Simulation summary

Calculations on V5Cr4Ru (space group No. 123) with r2SCAN yield a cell volume per atom of 12.8 Å³/atom. Calculations on Sr5Si2N6 (space group No. 15) with r2SCAN yield a cell volume per atom of 16.6 Å³/atom. Calculations on Y2Ni12Ge7 (space group No. 174) with r2SCAN yield a cell volume per atom of 13.5 Å³/atom. With r2SCAN+rVV10, we obtain for Pt3Pb2Se2 (space group No. 166) (nonmagnetic calculation) a cell volume per atom of 22.0 Å³/atom. With r2SCAN, we obtain for chalcopyrite silver aluminum selenide a cell volume per atom of 24.6 Å³/atom. Experimentally, it has a volume of 23.83 Å³/atom (diffraction). Calculations on SrCa2O3 (space group No. 164) with r2SCAN yield a cell volume per atom of 14.9 Å³/atom. Calculations on MgIrF6 (space group R-3) with r2SCAN yield a cell volume per atom of 12.5 Å³/atom. Calculations on MgFePt6 (space group P4/mmm) with r2SCAN yield a cell volume per atom of 14.9 Å³/atom. With r2SCAN+rVV10, we obtain for Cd2SbAs2Cl (space group No. 15) a cell volume per atom of 27.4 Å³/atom. With r2SCAN, we obtain for TiTa2C3 (space group No. 164) a cell volume per atom of 10.8 Å³/atom. With r2SCAN, we obtain for PrCrO4 (space group I41/amd) a cell volume per atom of 14.6 Å³/atom. Experimentally, it has a volume of 14.45 Å³/atom (diffraction). With r2SCAN+U, we obtain for Ca2TiWO6 (space group No. 14) a cell volume per atom of 11.6 Å³/atom. Calculations on CsCl-type indium bismuthide with r2SCAN yield a cell volume per atom of 29.1 Å³/atom. When InBi (P4/nmm) is measured, the volume is 29.88 Å³/atom (diffraction). Calculations on MoGa4 (space group No. 229) with r2SCAN yield a cell volume per atom of 19.9 Å³/atom. Calculations on Ca10Si3O12(SO4)3F2 (space group No. 174) with r2SCAN yield a cell volume per atom of 12.6 Å³/atom. Calculations on Mn6Co6Ga3Ge (space group No. 166) with r2SCAN yield a cell volume per atom of 12.1 Å³/atom. Calculations on Cu2SnSeS2 (space group No. 36) with r2SCAN+rVV10 yield a cell volume per atom of 20.7 Å³/atom. Calculations on copper metavanadate (space group No. 2) with r2SCAN+U yield a cell volume per atom of 12.2 Å³/atom. With r2SCAN+U+rVV10, we obtain for Ba2Cu2O5 (space group No. 33) a cell volume per atom of 16.2 Å³/atom. Calculations on PtGeSe (space group Pca21) with HSE06 yield a cell volume per atom of 18.3 Å³/atom. Experiment gives it a volume of 18.24 Å³/atom (diffraction). With r2SCAN+U, we obtain for Li2Ni3F8 (space group No. 212) a cell volume per atom of 11.2 Å³/atom. With r2SCAN, we obtain for Si2N3H (space group Cmc21) a cell volume per atom of 10.0 Å³/atom. With r2SCAN, we obtain for Y2Rh3Al9 (space group No. 63) a cell volume per atom of 16.6 Å³/atom. Calculations on barium arsenate (space group No. 166) with HSE06 yield a cell volume per atom of 15.9 Å³/atom. Measurements on Ba3(AsO4)2 (R-3m) find a volume of 15.63 Å³/atom (diffraction). With r2SCAN, we obtain for Cr3Si-type Mo3Pt a cell volume per atom of 15.5 Å³/atom. As measured, it has a volume of 15.50 Å³/atom (diffraction). With vdW-DF-cx, we obtain for Al2Sb2Te5 (space group P-3m1) a cell volume per atom of 28.3 Å³/atom. Calculations on delafossite YCuO2 (space group No. 166) with r2SCAN yield a cell volume per atom of 15.3 Å³/atom. With r2SCAN, we obtain for Sr2GeSe4 (space group Ama2) a cell volume per atom of 29.4 Å³/atom. When it is measured, the volume is 28.70 Å³/atom (diffraction). With r2SCAN, we obtain for W2Mn3Si (space group No. 194) a cell volume per atom of 12.7 Å³/atom. With r2SCAN, we obtain for LiTa3O8 (space group C2/c) a cell volume per atom of 11.5 Å³/atom. When it is measured, the volume is 11.41 Å³/atom (diffraction). With r2SCAN, we obtain for LiFeAlH6 (space group No. 146) a cell volume per atom of 7.2 Å³/atom. With r2SCAN, we obtain for BaCa2Br6 (space group P-31m) a cell volume per atom of 37.0 Å³/atom.